crystal & space group & case & functional & remark & result & experiment \\
\hline
Cr$_2$S$_3$ (chromic sulfide) & R$\bar{3}$, no. 148 & - & r²SCAN & doubtful: it includes the strain energy of another functional's geometry & heat of formation -1.0 eV per atom & Cr2S3 (phase not stated): formation enthalpy = -432.3 kJ/mol (298.15 K) \\
RuIr & P4/mmm, no. 123 & +1.5% biaxial strain in the (001) plane & PBEsol & - & frequency of the lowest Γ-point optical mode (negative values denote imaginary frequencies) 152.7 cm⁻¹ & - \\
PbSnHgS$_3$ & I4mm, no. 107 & - & PBE & doubtful: it includes the strain energy of another functional's geometry & heat of formation -0.3 eV per atom & - \\
Ga2AlN3 & Cmc21 & -0.8% biaxial strain in the (001) plane & GLLB-SC & - & effective mass of electrons 0.25 m0 & - \\
Si2GeC & P63mc & +4.5% biaxial strain in the (0001) plane, other dimensions held & r2SCAN+SOC & - & DOS at E$_F$ 0.116 states/eV per atom & - \\
Cu3Al & Pmmn & +0.5% biaxial strain in the (010) plane & LDA & - & calculated bandgap energy 0.0 eV & - \\
HfSiO$_4$ (hafnium(IV) silicate) & F$\bar{4}$3m, no. 216 & -1% biaxial strain in the (111) plane & CHGNet 0.3.0 (machine-learned potential) & - & strain energy per atom 1.328 meV per atom; average in-plane stress (tensile positive) -0.942 GPa & - \\
YSi$_2$ (yttrium disilicide) & P6/mmm, no. 191 & on the lattice of YGa2 & vdW-DF2 & - & calculated bandgap energy 0.0 eV & unstrained YSi2 (phase not stated): band gap = 0 eV (metallic, no gap) \\
antifluorite dilithium telluride & - & - & HSE06@PBE & - & calculated bandgap energy 3.1 eV & - \\
HfTa$_2$NbO$_8$ & Imm2, no. 44 & -3% uniaxial strain along [010], other dimensions held & PBEsol & - & density of states within about 0.4 eV of the Fermi energy 0.362 states/eV per atom; strain energy per atom 16.29 meV per atom; σ (uniaxial, tension positive) -15.21 GPa & - \\
demicheleite-(Br) (bismuth thiobromide) & Pnma, no. 62 & - & PBE+D3 & - & orientationally averaged effective hole mass (harmonic average) 0.957 m0 & - \\
Pb$_3$ZrTi$_2$O$_9$ & Cmmm, no. 65 & at 7.5 GPa & r²SCAN & - & cell volume per atom 12 Å^3/atom & - \\
MgSnZn$_2$O$_4$ & P$\bar{4}$2m, no. 111 & +1.6% uniaxial strain along [001] & PBEsol & - & calculated bandgap energy 0.7 eV & - \\
Sr2HfGeO6 & Fm-3m & - & revPBE & - & effective mass of electrons 0.37 m0 & - \\
YIn$_2$GaN$_4$ & Pmm2, no. 25 & - & PET-OMat-S (machine-learned potential) & - & heat of formation -0.3 eV per atom & - \\
CuCoPtNi & Pmmm, no. 47 & -0.75% biaxial strain in the (100) plane & PBEsol & doubtful: it includes the strain energy of another functional's geometry & strain energy per atom 4.788 meV per atom & - \\
B2 TiAu & - & - & PBE & - & cell volume per atom 18 Å^3/atom & volume = 17.23 Å³/atom (diffraction) \\
Sc4InN5 & Immm & - & LDA & - & cell volume per atom 11 Å^3/atom & - \\
ZrMoTi2Si4 & Pmm2 & - & PBE & - & density of states within about 0.2 eV of the Fermi energy 0.603 states/eV per atom & - \\
γ-copper monobromide & - & +2% uniaxial strain along [111], other dimensions held & optB86b-vdW & without LO-TO splitting & highest optical phonon frequency at Γ 127 cm⁻¹ & unstrained CuBr (F-43m): highest zone-centre phonon = 138 cm⁻¹ (single crystal, 80 K, Raman) \\
ordered Si$_{0.5}$Ge$_{0.25}$Sn$_{0.25}$ & P$\bar{4}$m2, no. 115 & +2% biaxial strain in the (001) plane & revPBE & - & frequency of the lowest Γ-point optical mode (negative values denote imaginary frequencies) 83.08 cm⁻¹ & - \\
L12 Ni$_3$Fe & Pm$\bar{3}$m, no. 221 & -1% biaxial strain in the (001) plane & rev-vdW-DF2 & - & magnetization M 1.2 μB/atom & unstrained Ni3Fe (Cu3Au type, Pm-3m): saturation moment per atom = 1.2 μB (ordered, approximate) \\
SnPbS2 & Fd-3m & - & HSEsol & doubtful: it includes the strain energy of another functional's geometry & E − E(P4/mmm ordering) 6.308 meV per atom & - \\
Al2LuO6Y & I-42m, tetragonal & - & LDA & - & cell volume per atom 10 Å^3/atom & - \\
WBiBr & P$\bar{6}$m2, no. 187 & - & PBE+D3(BJ) & - & density ρ 11.54 g/cm3; average nearest-neighbor distance 2.793 Å; a-axis lattice constant 3.251 Å; unit-cell parameter c 14.86 Å; ⟨d⟩ from the Bi site to its 3 NNs 2.906 Å & - \\
ordered Ga$_{0.5}$Al$_{0.5}$Sb & P$\bar{4}$m2, no. 115 & - & PET-MAD-S 1.6 (machine-learned potential) & - & frequency of the lowest Γ-point optical mode (negative values denote imaginary frequencies) 57.81 cm⁻¹ & - \\
ordered SnS$_{1.5}$Se$_{0.5}$ & P3m1, no. 156 & -0.75% biaxial strain in the (0001) plane & rev-vdW-DF2 & - & cell volume per atom 24 Å^3/atom & - \\
Sc$_2$O$_3$ (scandium sesquioxide) & Ia$\bar{3}$, no. 206 & on the lattice of Lu2O3 & PBE0 & - & calculated E$_g$^dir 6.263 eV & unstrained Sc2O3 (Ia-3): band gap = 5.7 eV \\
ordered Sn$_{0.125}$Si$_{0.375}$Ge$_{0.5}$ & Cm, no. 8 & -0.8% biaxial strain in the (001) plane & PBE & - & cell volume per atom 23 Å^3/atom & - \\
MoRuN & I$\bar{4}$m2, no. 119 & - & optB88-vdW & - & calculated bandgap energy 0.0 eV & - \\
bcc vanadium metal & - & - & CHGNet 0.3.0 (machine-learned potential) & - & cell volume per atom 13 Å^3/atom & volume = 13.85 Å³/atom (300 K, diffraction) \\
YGa2AlN4 & Pm & - & PBEsol & - & effective mass of electrons 0.21 m0 & - \\